DFT results

crystal	space group	theory	result	experiment
Bi2NiHfO6	P2_1/c	r2SCAN+U	theoretical least direct gap 3.24 eV; theoretical band gap with spin-orbit coupling 2.66 eV	-
SrB4Se7	Pmn2_1	DFT-HSE06	theoretical least direct gap 3.17 eV; theoretical band gap with spin-orbit coupling 3.07 eV	-
CrPTeS3	C2/m	DFT-HSE06	theoretical least direct gap 1.97 eV; theoretical band gap with spin-orbit coupling 1.55 eV	-
CsRb2Bi2Cl9	P-3m1	DFT-HSE06	theoretical least direct gap 3.81 eV; theoretical band gap with spin-orbit coupling 2.67 eV; theoretical least direct gap with spin-orbit coupling 2.83 eV	-
Si6O7Cl10	P2_1/m	DFT-HSE06	theoretical least direct gap 7.18 eV; theoretical band gap with spin-orbit coupling 7.07 eV	-
Sr3P2O2S6	P-3m1	DFT-HSE06	theoretical least direct gap 2.83 eV; theoretical band gap with spin-orbit coupling 2.83 eV	-
half-Heusler niobium iron antimonide	-	DFT-HSE06	theoretical least direct gap 2.12 eV; theoretical band gap with spin-orbit coupling 1.25 eV; theoretical least direct gap with spin-orbit coupling 2.11 eV	band gap 0.41 eV (room-temperature FTIR reflectance)
CsU2(PO4)3	P2_1/c	DFT-HSE06	theoretical least direct gap 3.18 eV	-
Ba4GeSI2	P2/m	DFT-HSE06	theoretical least direct gap 0.31 eV; theoretical band gap with spin-orbit coupling 0.30 eV; theoretical least direct gap with spin-orbit coupling 0.30 eV	-
CsRbZrCl6	P-31c	DFT-HSE06	theoretical least direct gap 5.07 eV; theoretical band gap with spin-orbit coupling 5.04 eV	-
KLi3Pa4O12	Im-3	DFT-HSE06	theoretical least direct gap 5.11 eV; theoretical band gap with spin-orbit coupling 4.54 eV; theoretical least direct gap with spin-orbit coupling 4.61 eV	-
Ca2CdAs2	Cmc2_1	DFT-HSE06	theoretical least direct gap 1.63 eV; theoretical band gap with spin-orbit coupling 1.58 eV	band gap 1.0 eV (UV/vis absorption)
LiMoBr6	C2/m	DFT-HSE06	theoretical least direct gap 1.18 eV	-
C20H24F6N6O2Si	P-1	DFT-HSE06	theoretical least direct gap 3.72 eV; theoretical band gap with spin-orbit coupling 3.65 eV	-
Li2Hg2IrO6	C2/m	DFT-HSE06	theoretical least direct gap 1.43 eV	-
SrF3	Cmcm	DFT-HSE06	theoretical least direct gap 3.34 eV	-